Calculated properties

SevenNet-l3i5 (machine-learned potential) run on Ru2Ir3Ag3 (Pmm2) finished: Voigt–Reuss–Hill shear modulus = 37.54 GPa, Young's modulus (Voigt–Reuss–Hill average) = 104.8 GPa, Poisson's ratio νH in the Hill approximation = 0.395, longitudinal sound velocity vl (polycrystalline) = 3.822 km/s, aggregate shear-wave velocity VS = 1.591 km/s, θD from the mean sound velocity = 215.3 K
PET-OMat-S (machine-learned potential) run on Pt3AgNi4 (P2/m) finished: Voigt–Reuss–Hill shear modulus = 73.67 GPa, Young's modulus (Voigt–Reuss–Hill average) = 196.2 GPa, Poisson's ratio νH in the Hill approximation = 0.332, longitudinal sound velocity vl (polycrystalline) = 4.543 km/s, aggregate shear-wave velocity VS = 2.281 km/s, θD from the mean sound velocity = 319.1 K
MACE-MPA-0 (machine-learned potential) run on PdIn (C2/m) finished: Voigt–Reuss–Hill shear modulus = 37.39 GPa, Young's modulus (Voigt–Reuss–Hill average) = 99.00 GPa, energy relative to the CsCl-type phase = -8.21 meV atom⁻¹, Poisson's ratio νH in the Hill approximation = 0.324, longitudinal sound velocity vl (polycrystalline) = 3.885 km/s, aggregate shear-wave velocity VS = 1.983 km/s
PET-OMat-S (machine-learned potential) run on Y4TiP5 (I4/m) finished: Voigt–Reuss–Hill shear modulus = 57.77 GPa, Young's modulus (Voigt–Reuss–Hill average) = 142.9 GPa, single-crystal elastic constant C11 = 198.6 GPa, single-crystal elastic constant C12 = 46.11 GPa, single-crystal elastic constant C13 = 28.39 GPa, single-crystal elastic constant C33 = 211.6 GPa
MACE-MPA-0 (machine-learned potential) run on Fe4CoSi2 (R-3m) finished: Voigt–Reuss–Hill shear modulus = 83.71 GPa, Young's modulus (Voigt–Reuss–Hill average) = 215.0 GPa, single-crystal elastic constant C11 = 318.5 GPa, single-crystal elastic constant C12 = 135.8 GPa, single-crystal elastic constant C13 = 68.93 GPa, single-crystal elastic constant C33 = 316.6 GPa
MACE-MPA-0 (machine-learned potential) run on IrCo2 (Fd-3m) finished: Voigt–Reuss–Hill shear modulus = 114.3 GPa, Young's modulus (Voigt–Reuss–Hill average) = 299.2 GPa, single-crystal elastic constant C11 = 397.9 GPa, single-crystal elastic constant C12 = 193.4 GPa, single-crystal elastic constant C44 = 123.0 GPa, Poisson's ratio νH in the Hill approximation = 0.309
PET-OMat-S (machine-learned potential) run on MgSc4InC2 (P-6m2) finished: Voigt–Reuss–Hill shear modulus = 33.59 GPa, Young's modulus (Voigt–Reuss–Hill average) = 85.79 GPa, single-crystal elastic constant C11 = 146.8 GPa, single-crystal elastic constant C12 = 48.90 GPa, single-crystal elastic constant C13 = 20.21 GPa, single-crystal elastic constant C33 = 115.4 GPa
DFT-PBEsol run on CuBGeS4 (I-4) finished: Voigt–Reuss–Hill shear modulus = 37.26 GPa, Young's modulus (Voigt–Reuss–Hill average) = 94.49 GPa, single-crystal elastic constant C11 = 102.7 GPa, single-crystal elastic constant C12 = 33.97 GPa, single-crystal elastic constant C13 = 60.23 GPa
MACE-MPA-0 (machine-learned potential) run on TaPt6Sn (P4/mmm) finished: Voigt–Reuss–Hill shear modulus = 57.62 GPa, Young's modulus (Voigt–Reuss–Hill average) = 158.5 GPa, single-crystal elastic constant C11 = 300.2 GPa, single-crystal elastic constant C12 = 178.7 GPa, single-crystal elastic constant C13 = 170.6 GPa, single-crystal elastic constant C33 = 275.7 GPa
MACE-MPA-0 (machine-learned potential) run on PtRu5Al6 (Cmmm) finished: Voigt–Reuss–Hill shear modulus = 126.6 GPa, Young's modulus (Voigt–Reuss–Hill average) = 316.9 GPa, Poisson's ratio νH in the Hill approximation = 0.252, longitudinal sound velocity vl (polycrystalline) = 6.610 km/s, aggregate shear-wave velocity VS = 3.806 km/s, θD from the mean sound velocity = 526.4 K
SevenNet-0 (machine-learned potential) run on BaMgAsH (P4/nmm) finished: Voigt–Reuss–Hill shear modulus = 20.12 GPa, Young's modulus (Voigt–Reuss–Hill average) = 51.83 GPa, single-crystal elastic constant C11 = 86.73 GPa, single-crystal elastic constant C12 = 30.06 GPa, single-crystal elastic constant C13 = 28.61 GPa, single-crystal elastic constant C33 = 42.57 GPa
DFT-PBEsol run on MnNi4 (I4/m) finished: Voigt–Reuss–Hill shear modulus = 97.52 GPa, Young's modulus (Voigt–Reuss–Hill average) = 252.1 GPa, single-crystal elastic constant C11 = 309.1 GPa, single-crystal elastic constant C12 = 130.5 GPa, single-crystal elastic constant C13 = 166.1 GPa, single-crystal elastic constant C33 = 277.9 GPa [lab value: MnNi4 (alloy, Fm-3m): Young's modulus = 191 GPa (nanoindentation)]
PET-OMat-S (machine-learned potential) run on RbTlCu2H4 (F-43m) finished: Voigt–Reuss–Hill shear modulus = 13.67 GPa, Young's modulus (Voigt–Reuss–Hill average) = 37.86 GPa, single-crystal elastic constant C11 = 63.86 GPa, single-crystal elastic constant C12 = 50.33 GPa, single-crystal elastic constant C44 = 21.81 GPa, Poisson's ratio νH in the Hill approximation = 0.385
MACE-MPA-0 (machine-learned potential) run on Fe5Ga2Sn (I4/mmm) (remark: doubtful: it relaxed to a cell whose proportions differ from the given one's by over 8%) finished: Voigt–Reuss–Hill shear modulus = 35.93 GPa, Young's modulus (Voigt–Reuss–Hill average) = 99.19 GPa, single-crystal elastic constant C11 = 225.6 GPa, single-crystal elastic constant C12 = 53.50 GPa, single-crystal elastic constant C13 = 134.7 GPa, single-crystal elastic constant C33 = 146.5 GPa
PET-OMat-S+D3(BJ) (machine-learned potential) run on MgCuGaTe3 (Cm), on the lattice of MgCuInTe3 finished: Voigt–Reuss–Hill shear modulus = 17.95 GPa, Young's modulus (Voigt–Reuss–Hill average) = 45.93 GPa, Poisson's ratio νH in the Hill approximation = 0.279, longitudinal sound velocity vl (polycrystalline) = 3.477 km/s, aggregate shear-wave velocity VS = 1.924 km/s, θD from the mean sound velocity = 203.5 K
SevenNet-l3i5+D3(BJ) (machine-learned potential) run on RbGdSeS (P2/m) finished: Voigt–Reuss–Hill shear modulus = 23.09 GPa, Young's modulus (Voigt–Reuss–Hill average) = 58.10 GPa, Poisson's ratio νH in the Hill approximation = 0.258, longitudinal sound velocity vl (polycrystalline) = 3.737 km/s, aggregate shear-wave velocity VS = 2.133 km/s, θD from the mean sound velocity = 229.9 K